| Crystal | Space group | Case | Functional | Enthalpy of formation [eV/atom] | experiment |
|---|---|---|---|---|---|
| cubic CaSO4 | No. 215 | - | r²SCAN | -2.24 | CaSO4 (Cmcm): formation enthalpy = -1434 kJ/mol (high-temperature oxide melt solution calorimetry) |
| orthorhombic Zn2RhLa | No. 63 | - | r²SCAN | -0.60 | - |
| rhombohedral GaTlSe2 | No. 166 | spin-paired calculation | GGA-PBE | -0.42 | - |
| PrRhBi | Pnma | - | GGA-PBE | -0.70 | - |